DFT results

sulvanite-type Cu$_3$TaSe$_4$ (-1.5% uniaxial strain along [111]) was studied in DFT-PBE, where its lattice constant a equals 5.708 Å, its density equals 6.140 g/cm³, its mean distance to the nearest neighbour equals 2.459 Å, its shortest distance from Ta to its first shell of neighbours equals 2.460 Å and its longest distance from Ta to its first shell of neighbours equals 2.461 Å. In the lab, unstrained Cu3TaSe4 (P-43m) shows a = 5.662 Å (powder, X-ray diffraction). In$_5$P$_2$As$_3$ [C2] was studied in DFT-r2SCAN, where its lattice constant a equals 13.47 Å, its lattice constant b equals 6.025 Å, its lattice constant c equals 9.523 Å, its density equals 5.230 g/cm³, its mean distance to the nearest neighbour equals 2.585 Å and its β of the conventional cell equals 135.0 °. Within PBE+D3(BJ), WMoO$_4$ [Cm] (at 4 GPa) is found to have a lattice constant a of 9.663 Å, a lattice constant b of 2.812 Å, a lattice constant c of 4.870 Å, a density of 8.753 g/cm³, a mean distance to the nearest neighbour of 2.029 Å and a shortest distance from Mo to its first shell of neighbours of 2.038 Å. TaZrMo$_4$ [F$\bar{4}$3m] (at 10 GPa) was studied in DFT-PBEsol, where its lattice constant a equals 7.348 Å, its density equals 10.98 g/cm³, its mean distance to the nearest neighbour equals 2.745 Å and its mean distance from the Ta site to its 16 nearest neighbours equals 3.080 Å. Sn$_3$GeO$_8$ [P2] (+2% uniaxial strain along [010]) was studied in DFT-PBEsol, where its lattice constant a equals 4.605 Å, its lattice constant b equals 5.766 Å, its lattice constant c equals 5.126 Å, its density equals 6.795 g/cm³, its mean distance to the nearest neighbour equals 1.969 Å and its shortest distance from O to its first shell of neighbours equals 1.893 Å. Within DFT-PBEsol, Cu$_2$CdSnTe$_2$S$_2$ [Fmm2] (+3% biaxial strain in the (001) plane) is found to have a lattice constant a of 8.518 Å, a lattice constant b of 8.527 Å, a lattice constant c of 11.13 Å, a density of 5.565 g/cm³, a mean distance to the nearest neighbour of 2.448 Å and a shortest distance from Sn to its first shell of neighbours of 2.511 Å. Within DFT (LDA), InFeO3 [P63/mmc] is found to have a lattice constant a of 3.259 Å, a lattice constant c of 11.77 Å, a density of 6.708 g/cm³, a mean distance to the nearest neighbour of 1.940 Å, a shortest distance from O to its first shell of neighbours of 1.882 Å and a longest distance from O to its first shell of neighbours of 1.890 Å. In the lab, InFeO3 (P63/mmc) shows a = 3.326, c = 12.191 Å (298 K, synchrotron X-ray powder diffraction). HfTa2WC4 [R3m] (-2% biaxial strain in the (0001) plane) was studied in DFT-r2SCAN, where its lattice constant a equals 3.099 Å, its lattice constant c equals 62.96 Å, its density equals 14.69 g/cm³, its mean distance to the nearest neighbour equals 2.206 Å, its shortest distance from C to its first shell of neighbours equals 2.176 Å and its longest distance from C to its first shell of neighbours equals 2.261 Å. Hf2ZrTiO8 [Pm] (+1.5% biaxial strain in the (010) plane) was studied in DFT-PBEsol, where its lattice constant a equals 5.403 Å, its lattice constant b equals 3.358 Å, its lattice constant c equals 7.685 Å, its density equals 7.677 g/cm³, its mean distance to the nearest neighbour equals 2.026 Å and its shortest distance from Ti to its first shell of neighbours equals 1.941 Å. GeSiO$_4$ [Cmmm] (+1.5% uniaxial strain along [100]) was studied in DFT-PBE, where its lattice constant a equals 6.218 Å, its lattice constant b equals 6.214 Å, its lattice constant c equals 2.786 Å, its density equals 5.081 g/cm³, its mean distance to the nearest neighbour equals 1.831 Å and its shortest distance from O to its first shell of neighbours equals 1.802 Å. Within PBE+D3(BJ), Sb$_6$S$_2$Se$_3$Te$_4$ [Cm] is found to have a lattice constant a of 21.22 Å, a lattice constant b of 4.097 Å, a lattice constant c of 9.838 Å, a density of 6.144 g/cm³, a mean distance to the nearest neighbour of 2.867 Å and a β of the conventional cell of 103.0 °. Within DFT-PBEsol, ilmenite-type MgGeO$_3$ [R$\bar{3}$] (at 1.5 GPa) is found to have a lattice constant a of 4.950 Å, a lattice constant c of 13.71 Å, a density of 4.964 g/cm³, a mean distance to the nearest neighbour of 1.898 Å, a shortest distance from Ge to its first shell of neighbours of 1.868 Å and a longest distance from Ge to its first shell of neighbours of 1.956 Å. As measured, MgGeO3 (R-3) at ambient pressure has a = 4.937, c = 13.741 Å (298 K, X-ray powder diffraction). As measured, MgGeO3 (ilmenite, R-3) at ambient pressure has a density of 4.97 g/cm³.